Pd3FeZn2 (space group No. 123) by HSEsol => net spin moment 0.60 μB/atom
YCrO3 (space group R-3c) by rVV10+U (remark: not the ground state) => net spin moment 0.60 μB/atom
Co3CuN (space group Pm-3m) by PBEsol+SOC => net spin moment 0.81 μB/atom
Sr2ScRuO6 (space group No. 225) by DFT (LDA) (remark: not the ground state) => net spin moment 0.14 μB/atom
caesium hexafluoroosmate(V) (space group No. 166), under +3.6% shear between [1-100] and [11-20] by hybrid DFT (HSE06) => net spin moment 0.38 μB/atom
Mg2NiPd (space group No. 225), fixed Mg2NiCu cell by optPBE-vdW => net spin moment 0.00 μB/atom
Co2NiAl (space group No. 123), at p = 12 GPa by revTPSS => net spin moment 0.71 μB/atom
erbium dialuminide (space group No. 191) by PBEsol+SOC => net spin moment 0.78 μB/atom [experiment: ErAl2 (Fd-3m): saturation moment per atom = 2.567 μB (single crystal, 2 K, SQUID magnetometry at 7 T along the easy axis [111])]
Rb2VF4 (space group I4/mmm), +1% biaxial strain in the (001) plane, other dimensions held by r2SCAN+D3(BJ) => net spin moment 0.00 μB/atom
MnPtF6 (space group No. 148), +3% uniaxial strain parallel to [11-20] by DFT-PBEsol => net spin moment 0.00 μB/atom
TaNi2Cu (space group No. 119), fixed ZrNi2Cu cell by HSE12s => net spin moment 0.19 μB/atom
VMoSe3Te (space group No. 156) by optB88-vdW => net spin moment 0.15 μB/atom
MnNiIrPt (space group No. 47) by hybrid DFT (HSE06) => net spin moment 1.51 μB/atom
Ta2FeCoPt4 (space group No. 65) by PBEsol+SOC => net spin moment 0.42 μB/atom
MnNi2CuN (space group No. 123) by r2SCAN+rVV10 (remark: not the ground state) => net spin moment 0.83 μB/atom
WV2C3 (space group Amm2) by HSE12s => net spin moment 0.33 μB/atom